Simulation summary

Task: estimate the r²SCAN result for Ga3SiCN3 in Pm, #6.
Answer: me* 0.26 mₑ

Task: estimate the r2SCAN+rVV10 result for SiSe in Cmc21, #36.
Answer: Bader volume averaged over Si sites 14.4 Å³ and Bader volume averaged over Se sites 34.3 Å³

Task: estimate the r²SCAN result for ScAu in P21/m.
Answer: Bader volume averaged over Sc sites 11.3 Å³ and Bader volume averaged over Au sites 28.5 Å³

Q: What does r²SCAN give for EuRh2Si2 in I4/mmm, #139?
A: The magnetic moment is 0.00 μB/atom.
When it is measured, the saturation moment per atom is 1.4 μB (tetragonal, single crystal, in a saturating field, SQUID magnetisation).